Calculated properties

Task: estimate the rev-vdW-DF2 result for h-boron nitride (remark: doubtful).
Answer: direction-averaged hole mass m_h (harmonic mean) 0.989 mₑ

Q: What does SCAN give for A7 elemental antimony (remark: doubtful: it includes the strain energy of another functional's geometry)?
A: The relative total energy (Pm-3m phase taken as zero) is -23.31 meV/atom.

Q: What does r2SCAN give for Pd4Se3S5 (R3) (+0.8% biaxial strain in the (0001) plane)?
A: The a is 8.644 Å, the cell parameter along the c axis is 10.34 Å, the calculated density is 6.126 g/cm3, the mean NN distance is 2.277 Å, the shortest bond length from Se to its first coordination sphere is 2.218 Å and the maximum distance from Se to its first-shell neighbors is 2.218 Å.

Q: What does PBE give for AlInPAs (Pmm2) (+3% biaxial strain in the (001) plane, other dimensions held)?
A: The E_strain is 18.22 meV/atom and the ⟨σ_∥⟩ (tension positive) is 3.825 GPa.

Task: estimate the PBE result for InScO3 (R32) (+3% biaxial strain in the (0001) plane, other dimensions held).
Answer: m_e* 0.31 mₑ

Q: What does RPBE give for Sr2TiSnO6 (P4/m) (-2.25% biaxial strain in the (110) plane)?
A: The m_e* is 0.48 mₑ.

Task: estimate the PET-OMat-S (machine-learned potential) result for ZrWZn6 (P4/mmm).
Answer: frequency of the lowest Γ-point optical mode (negative values denote imaginary frequencies) 106.4 cm⁻¹

Q: What does PBEsol give for zinc tin nitride (ZnSnN2) (R3m) (at 3 GPa)?
A: The a is 3.362 Å, the cell parameter along the c axis is 16.25 Å, the calculated density is 6.642 g/cm3, the mean NN distance is 2.026 Å, the shortest bond length from Zn to its first coordination sphere is 2.011 Å and the maximum distance from Zn to its first-shell neighbors is 2.069 Å.

Task: estimate the HSE06 result for BiSc3O6 (R3) (+0.5% uniaxial strain along [0001]).
Answer: theoretical band-gap energy 4.21 eV

Task: estimate the PBEsol result for HfTiGe2 (Pmma).
Answer: a 7.574 Å, cell length b 3.793 Å, cell parameter along the c axis 4.724 Å, calculated density 9.094 g/cm3 and mean NN distance 2.681 Å

Task: estimate the LDA result for GeSiO4 (P321).
Answer: direction-averaged hole mass m_h (harmonic mean) 2.034 mₑ

Q: What does TPSS give for HgMg2S2Se (P3m1)?
A: The m_e* is 0.13 mₑ.

Task: estimate the r²SCAN+rVV10 result for NbTaK2O6 (P4/mmm) (+3.6% shear strain between [100] and [001]) (remark: doubtful).
Answer: m_e* 0.42 mₑ

Q: What does PET-OMat-S (machine-learned potential) give for Ca2SbNbTe6 (P-3m1)?
A: The formation energy from the elements is -0.45 eV/atom.

Task: estimate the PBEsol result for Al9Nb2TaTi4 (Pmmm) (remark: doubtful: it includes the strain energy of another functional's geometry).
Answer: formation energy from the elements -0.33 eV/atom

Q: What does PBE give for a two-dimensional (2D) nanosheet of nickelous oxide (NiO) (+1% biaxial strain in its plane)?
A: The mean NN distance is 1.934 Å, the height difference Δz between the highest and lowest atoms is 0.000 Å, the shortest bond length from O to its first coordination sphere is 1.934 Å and the maximum distance from O to its first-shell neighbors is 1.934 Å.

Q: What does r2SCAN give for SnHfO4 (P-4m2) (at 3 GPa)?
A: The m_e* is 0.32 mₑ.

Q: What does SevenNet-l3i5 (machine-learned potential) give for In2Lu3As5 (C2/m)?
A: The formation energy from the elements is -0.83 eV/atom.

Task: estimate the GFN1-xTB (tight binding) result for alpha-gallium mononitride (+3% biaxial strain in the (0001) plane).
Answer: volume per atom 13.6 Å³ per atom
Experiment gives unstrained GaN (P63mc) a volume of 11.52 Å³/atom (diffraction).

Q: What does PBE give for NbZrBa2O6 (Fm-3m)?
A: The mean density of states in a window of roughly ±0.2 eV centred on E_F is 0.223 states/eV per atom, the modulus of rigidity (Hill average) is 86.63 GPa, the Hill-averaged Young's modulus is 220.0 GPa, the elastic modulus C11 is 302.9 GPa, the elastic modulus C12 is 87.32 GPa and the elastic modulus C44 is 74.82 GPa.

Task: estimate the SCAN result for Pb2HfTiO6 (P4mm) (remark: doubtful: it includes the strain energy of another functional's geometry).
Answer: formation energy from the elements -2.69 eV/atom

Q: What does LDA give for PtCo4Ge (P-6m2)?
A: The mean density of states in a window of roughly ±0.2 eV centred on E_F is 1.308 states/eV per atom, the spin polarisation near the Fermi level is -48.80 % and the maximum site-projected spin moment is 1.465 μ_B.

Q: What does MACE-MPA-0 (machine-learned potential) give for RuNi3Ge2Si2 (Pm) (-2% biaxial strain in the (001) plane)?
A: The E_strain is 7.756 meV/atom and the ⟨σ_∥⟩ (tension positive) is -4.791 GPa.

Q: What does PBEsol give for ilmenite-type manganese metastannate (+0.75% shear strain between [11-20] and [0001]) (remark: not the ground state)?
A: The theoretical band-gap energy is 0.00 eV.

Task: estimate the PBE result for TaVSe4 (P-6m2) (-1% biaxial strain in the (0001) plane).
Answer: theoretical band-gap energy 0.00 eV

Q: What does SCAN give for copper scandium oxide (CuScO2) (P4/mmm)?
A: The volume per atom is 10.4 Å³ per atom.
In experiments on CuScO2 (P63/mmc), the volume is 12.79 Å³/atom (300 K, diffraction).

Task: estimate the r2SCAN result for LaPb2TaO6 (C2/m) (+2.4% biaxial strain in the (001) plane) (remark: doubtful).
Answer: E_strain 7.284 meV/atom

Task: estimate the LAK result for germanium(IV) oxide (GeO2) (P6422).
Answer: volume per atom 16.6 Å³ per atom
Experimentally, GeO2 (P42/mnm) has a volume of 9.26 Å³/atom (diffraction).

Task: estimate the r²SCAN+D3(BJ) result for disodium peroxide (NaO) (Immm) (-2.4% biaxial strain in the (010) plane).
Answer: m_e* 0.74 mₑ

Q: What does r2SCAN give for NaLiSe2 (P3m1)?
A: The formation energy from the elements is -0.98 eV/atom.

Q: What does AM05 give for Rh2W2C (R-3m) (remark: doubtful: it includes the strain energy of another functional's geometry)?
A: The formation energy from the elements is -0.07 eV/atom.

Q: What does MS2 give for manganite (HMnO2)?
A: The theoretical band-gap energy is 1.48 eV.